* magnesium orthotellurate (space group R3), temperature: 300 K: r2SCAN a-axis lattice thermal conductivity of a single 100 nm grain 6.9 W/m-K, single-grain lattice thermal conductivity κ_l (b axis, 100 nm grain) 6.9 W/m-K, lattice thermal conductivity κ_L of an individual 100 nm crystallite along the c axis 6.3 W/m-K
* Ca2InOsO6 (calcium indium osmium oxide) (space group P21/c): r2SCAN calculated bandgap 1.17 eV
* Cu2Cr3GeS8 (space group R-3m): r2SCAN mean atomic volume 17.3 A^3/atom
* Mn2PtS6 (manganese platinum sulfide) (space group C2/m): r²SCAN+rVV10 u_rms(Mn) along a at 298 K 0.093 Å, Mn rms displacement from equilibrium along b, ⟨u_b²⟩^(1/2), at 298 K 0.075 Å, rms displacement of Mn along c at 298 K 0.092 Å, u_rms(Pt) along a at 298 K 0.086 Å, Pt rms displacement from equilibrium along b, ⟨u_b²⟩^(1/2), at 298 K 0.062 Å, rms displacement of Pt along c at 298 K 0.078 Å
* Pb3SnTe4 (lead tin telluride) (space group Pm-3m): r²SCAN+rVV10 bulk modulus 45 GPa
* Sr2FeTeO6 (space group P-1): r²SCAN+U (remark: has imaginary modes; without LO-TO splitting) highest-frequency Γ mode without LO–TO splitting 717 cm-1; vs observed: Sr2FeTeO6 (C2/m): highest zone-centre phonon = 745 cm⁻¹ (powder, Raman)
* Mg6NiO8 (space group Fm-3m), at 300 K: r²SCAN+U median mean free path of heat-carrying phonons 49 nm, median group velocity of heat-carrying phonons 5.2 km s⁻¹, τ_median of heat-conducting phonons 9.6 ps
* stibioclaudetite (SbAsO3): r²SCAN+rVV10 ΔE_f -1.39 eV per atom
* Zn2Ni3O8 (zinc nickel oxide) (space group P63mc), temperature: 300 K: r²SCAN+U cutoff frequency for 50% of the phonon heat transport in 100 nm grains 92 cm-1, cutoff frequency for 90% of the phonon heat transport in 100 nm grains 328 cm-1
* intermetallic Ca2Pt3Zn (space group R-3m): PBEsol with spin–orbit coupling maximum phonon energy 31 meV
* KCuThS3 (potassium copper thorium sulfide) (space group Cmcm): r2SCAN frequency of the most intense IR-active phonon 180 cm-1, highest infrared intensity among the vibrational modes 423 km/mol, combined IR intensity of all vibrational modes 1922 km/mol, highest polar longitudinal optical phonon frequency 329 cm-1
* Sr2Ni3CuSi2 (strontium nickel copper silicide) (space group P3m1): r2SCAN plasma frequency ω_p 5.2 eV, rms Fermi velocity 0.67 ×10⁶ m/s, electronic density of states N(E_F) for both spin directions 0.43 per eV per atom, electron–phonon mass-enhancement parameter λ 0.27, transport EPC parameter 0.28, λ_tr-weighted median phonon energy 20 meV
* FeIrBr6 (iron iridium bromide) (space group P-31c), temperature: 300 K: r²SCAN+U+rVV10 κ-weighted median phonon group velocity for transport along the most conductive direction 1.3 km s⁻¹, median heat-carrier lifetime in the most thermally conductive direction 15 ps
* Er2CuB4O10 (space group P21/c): r²SCAN and HSE06 frequency of the most intense IR-active phonon 1123 cm-1, highest infrared intensity among the vibrational modes 3686 km/mol, combined IR intensity of all vibrational modes 15432 km/mol, highest polar longitudinal optical phonon frequency 1301 cm-1
* CdInPSe (space group R3m): r²SCAN+rVV10 and r²SCAN maximum thickness-shear-mode (TSM) coupling coefficient k² 0.6 %, largest effective e_31 of a substrate-clamped film 0.15 C/m², largest piezoelectric energy harvesting (PEH) figure of merit 0.2 GPa
* Nb4Co5As5 (niobium cobalt arsenide) (space group I-4): r2SCAN ΔE_f -0.50 eV per atom
* SrCa6O(PO4)4 (space group R-3m): r2SCAN shortest P–O distance 1.53 Å, shortest Ca–O distance 2.36 Å, shortest Sr–O distance 2.78 Å
* CdIn2SnAs4 (cadmium indium tin arsenide) (space group I-42m): r²SCAN+rVV10 mean atomic volume 28.1 A^3/atom
* La5GaTe8 (lanthanum gallium telluride) (space group I-4): HSE06 with spin–orbit coupling number density of carriers of each sign without doping at 900 K 2.6e+16 cm⁻³
* LaTeF (space group P-6m2): r2SCAN ion-clamped dielectric constant 7.06, ionic permittivity 10.5, optical index n 2.66, Δn 0.136, normal-incidence reflectance below the band gap 0.205, α_e 11.7 Å³ per formula unit
* AuP (gold phosphide) (space group Imma), hole transport: r²SCAN with spin–orbit coupling (remark: The undoped crystal's own electrons and holes change the coefficient by 10 μV/K or more up to 10¹⁸ per cm³ at 600 K and up to 10¹⁹ at 900 K, and the second set's often at heavier doping and lower temperature too. Those values hang on the gap, and on giving electrons and holes the same relaxation time. r2SCAN usually makes a gap too narrow. HSE06 gives these bands a gap of 1.19 eV) Seebeck coefficient S at T = 300 K and doping concentration 1e+18 cm⁻³ 663 uV/K, Seebeck coefficient S at T = 300 K and doping concentration 1e+19 cm⁻³ 465 uV/K, Seebeck coefficient S at T = 300 K and doping concentration 1e+20 cm⁻³ 268 uV/K, Seebeck coefficient S at T = 300 K and doping concentration 1e+21 cm⁻³ 87 uV/K
* La3In2Ga3O12 (lanthanum indium gallium oxide) (space group Ia-3d): r2SCAN average phonon frequency of the La atoms 139 cm-1, average phonon frequency of the In atoms 176 cm-1, average phonon frequency of the Ga atoms 246 cm-1, average phonon frequency of the O atoms 419 cm-1
* tungsten(VI) oxytetrachloride (space group I4), temperature: 300 K: r²SCAN+rVV10 cutoff frequency for 50% of the phonon heat transport in 100 nm grains 56 cm-1, cutoff frequency for 90% of the phonon heat transport in 100 nm grains 384 cm-1
* Ag2CuTaTe4 (silver copper tantalum telluride) (space group P-42m), hole transport: HSE06 with spin–orbit coupling maximum power factor divided by relaxation time at 300 K with a Seebeck coefficient magnitude of at least 100 μV/K 5.2 ×10¹⁰ W/(m K² s)